Calculated properties

β-GaS (space group #194), uniaxial ε_[0001] = -2.25%, ε_⊥ = 0 | HSE06+D3(BJ) | calculated lowest direct band-gap energy E_dir 2.619 eV [experiment: unstrained GaS (P63/mmc): smallest direct gap = 2.79 eV (powder, diffuse reflectance)]